Compound, Symmetry, System, Method, Remark, Result, lab value
Sc3PtZn2 intermetallic, "P-3m1, #164", -, DFT (PBEsol), -, V/N 17.6 Å3/atom, -
magnesium cadmium zinc oxide Mg2CdZnO4, "R3m, #160", -, DFT (r2SCAN), -, cell parameter a 3.063 Å; cell length c 30.49 Å; density 5.842 g/cm^3; mean NN distance 2.148 Å, -
ZnLuGaSe2STe, P1, -, DFT (r2SCAN), -, lowest zone-centre optic mode frequency (negative when imaginary) 44.89 cm⁻¹; mean electronic dielectric constant ε∞ 6.297; directionally averaged long-wavelength refractive index 2.509, -
LaY2NC2, "P-3m1, #164", +2% (0001) biaxial strain, DFT-LDA, -, V/N 16.5 Å3/atom, -
WZrC2, P-6, -, HSE03, -, V/N 12.0 Å3/atom, -
alpha-Bi2SeO5, Aem2, +0.8% uniaxial strain along [001], HSE12+SOC, -, calculated band-gap energy 4.04 eV, -
CuSiO3, Pmma, -, DFT-LDA, "not the ground state; doubtful: the run may have ended in a false, metastable or unconverged electronic or spin state", calculated band-gap energy 0.00 eV, "CuSiO3 (dehydrated dioptase, R-3): band gap 3.52 eV (powder, 300 K, UV-VIS reflectance)"
Be2Mg2STe3, P-4m2, -, DFT (PBEsol), -, static εr 10.4, -
Ti2Ni3 intermetallic, "C2/m, #12", -, DFT (r2SCAN), -, density of states within about 0.4 eV of the Fermi energy 0.806 states/eV per atom, -
ordered Mg0.5Zn0.5Se, "P-4m2, #115", P = 1 GPa, HSE06+BSE, -, n(589 nm) with excitonic effects 2.649, -
Pt2CuAl5, Pm, -, DFT (PBEsol), -, density of states within about 0.2 eV of the Fermi energy 0.274 states/eV per atom; polycrystalline shear modulus in the Voigt-Reuss-Hill approximation 48.46 GPa; VRH Young's modulus 129.6 GPa; Poisson's ratio (Hill) 0.337; polycrystalline P-wave velocity 4.857 km s⁻¹; vt (polycrystal) 2.409 km s⁻¹, -
Cd3Zn3S2Se4, P3m1, -0.8% uniaxial strain along [1-100], hybrid DFT (HSE06), without LO-TO splitting, maximum zone-center phonon frequency (no LO-TO splitting) 320 cm⁻¹, -
Tl2ZrBr5I, "I4mm, #107", -, AM05, -, calculated band-gap energy 2.25 eV, -
Ti2NSb, "P6_3/mmc, #194", -, DFT-LDA, -, density of states within about 0.2 eV of the Fermi energy 0.490 states/eV per atom, -
BaRuAsO6, "P312, #149", -, DFT (PBEsol), not the ground state, density of states within about 0.2 eV of the Fermi energy 0.360 states/eV per atom; spin polarization around the Fermi energy 59.81 %; largest local magnetic moment (spin contribution) 1.453 μ_B, -
hafnium niobium antimonide Hf2NbSb, "P4/mmm, #123", -, DFT (PBEsol), -, density of states within about 0.2 eV of the Fermi energy 0.614 states/eV per atom; mean Fermi velocity ⟨vF⟩ 4.377 10⁵ m/s; polycrystalline shear modulus in the Voigt-Reuss-Hill approximation 73.34 GPa; VRH Young's modulus 186.7 GPa; C11 213.2 GPa; C12 113.8 GPa, -